Simulation summary

| compound | symmetry | case | functional | remark | result | measured |
|---|---|---|---|---|---|---|
| monoclinic Mn$_{6}$Pt$_{9}$Ga$_{4}$ | C2/m | - | DFT-r2SCAN | - | cell volume per atom 15.2 Å^3/atom | - |
| cubic La$_{3}$Pd$_{3}$Bi$_{4}$ | I$\bar{4}$3d | - | DFT-HSE06 | - | calculated E$_{gap}$ 0.00 eV | - |
| tetragonal MnFe$_{2}$Au | P4mm | - | DFT-r2SCAN | - | net spin moment 0.00 μ_B/atom | - |
| YAu | Cmcm | - | DFT-PBE | - | cell volume per atom 24.1 Å^3/atom | YAu (Pm-3m): volume = 22.54 Å³/atom (diffraction) |
| monoclinic MgPdF$_{6}$ | P2$_{1}$/c | - | r2SCAN+rVV10 | - | net spin moment 0.00 μ_B/atom | - |
| Na3TiCl6 | P21/c | - | r2SCAN+U+rVV10 | the magnetic order is undecided | net spin moment 0.10 μ_B/atom | - |
| MnCrSbO6 | P-421m | - | r2SCAN+U | - | net spin moment 0.67 μ_B/atom | - |
| tetragonal RaBaBr$_{4}$ | P4/mmm | - | r2SCAN+rVV10 | - | formation energy -2.51 eV per atom | - |
| TiNiSi-type LaPtSn | Pnma | - | DFT-PBEsol | - | calculated density 10.71 g/cm^3; Fermi-level density of states 0.76 per eV per atom | - |
| LiFeP3O9 | P1 | - | r2SCAN+U | - | calculated direct gap E$_{g}$^dir 3.42 eV | - |
| calcite-type chromium borate | - | - | DFT-HSE06 | - | decrease in HSE06 E$_{g}$ on switching to the FM configuration 0.26 eV; HSE06 electronic gap with all magnetic moments aligned parallel 4.24 eV | - |
| cubic cesium auride (CsAu) | Pm$\bar{3}$m | - | r2SCAN+rVV10 | - | cell volume per atom 36.8 Å^3/atom | volume = 38.60 Å³/atom (293 K, diffraction) |
| tetragonal CaLa$_{3}$V$_{4}$O$_{12}$ | P$\bar{4}$2m | - | DFT-r2SCAN | - | cell volume per atom 11.7 Å^3/atom | - |
| monoclinic tetraphosphorus pentasulfide (P$_{4}$S$_{5}$) | P2$_{1}$/m | - | r2SCAN+D4 | - | calculated density 2.26 g/cm^3; formation energy with respect to competing phases 19 meV per atom | density = 2.26 g/cm³ (β, single crystal, X-ray density, X-ray diffraction) |
| tetragonal Mn$_{3}$Fe$_{2}$O$_{2}$F$_{8}$ | P$\bar{4}$2$_{1}$m | - | DFT-r2SCAN | - | net spin moment 0.00 μ_B/atom | - |
| tetragonal NaSiBO$_{4}$ | I$\bar{4}$ | NM calculation | DFT-r2SCAN | - | formation energy -2.72 eV per atom | - |
| C3N4 | P-43m | - | DFT-r2SCAN | - | cell volume per atom 5.8 Å^3/atom | - |
| rhombohedral Li$_{7}$NbO$_{6}$ | R3 | - | DFT-r2SCAN | - | net spin moment 0.00 μ_B/atom | - |
| tetragonal CoThN | P4/nmm | - | DFT-r2SCAN | - | calculated density 10.58 g/cm^3; formation energy with respect to competing phases 177 meV per atom; cohesive energy (E$_{coh}$) 6.13 eV per atom; Fermi-level density of states 0.25 per eV per atom | - |
| K2WO3S | C2/m | - | DFT-r2SCAN | - | net spin moment 0.00 μ_B/atom | - |
| triclinic Mn$_{4}$Fe$_{4}$Co$_{7}$Si$_{5}$ | P1 | - | DFT-r2SCAN | - | calculated E$_{gap}$ 0.00 eV | - |
| orthorhombic barium titanate (BaTiO$_{3}$) | C222$_{1}$ | - | r2SCAN+rVV10 | - | cell volume per atom 13.5 Å^3/atom | BaTiO3 (R3m): volume = 12.84 Å³/atom (diffraction) |
| tetragonal VCr$_{4}$GaSi$_{2}$ | I4/mcm | - | DFT-r2SCAN | - | calculated E$_{gap}$ 0.00 eV | - |
| orthorhombic MgPtAl | Fddd | NM calculation | DFT-PBE | - | formation energy -0.74 eV per atom | - |
| monoclinic KCrBr$_{3}$ | Cc | - | r2SCAN+U+rVV10 | - | cell volume per atom 29.1 Å^3/atom | - |
| hexagonal Ni$_{4}$BeB | P6$_{2}$22 | - | DFT-r2SCAN | - | formation energy -0.25 eV per atom | - |
| hexagonal NbNiP | P$\bar{6}$2m | - | DFT-r2SCAN | - | shear modulus μ 93.3 GPa; Young modulus 246 GPa | - |
| orthorhombic Lu$_{3}$NiCo$_{2}$O$_{9}$ | P2$_{1}$2$_{1}$2$_{1}$ | - | r2SCAN+U | - | formation energy -2.53 eV per atom | - |
| orthorhombic Zr$_{2}$NiPd | Amm2 | - | DFT-r2SCAN | - | net spin moment 0.00 μ_B/atom | - |
| hexagonal Sc(OH)$_{2}$Br | P6$_{3}$/mmc | - | r2SCAN+rVV10 | - | cell volume per atom 11.6 Å^3/atom | - |
| YScPd2 | Fm-3m | - | DFT-r2SCAN | - | net spin moment 0.00 μ_B/atom | - |
| tetragonal LaAu$_{5}$O$_{8}$ | I$\bar{4}$ | - | DFT-r2SCAN | - | formation energy -0.80 eV per atom | - |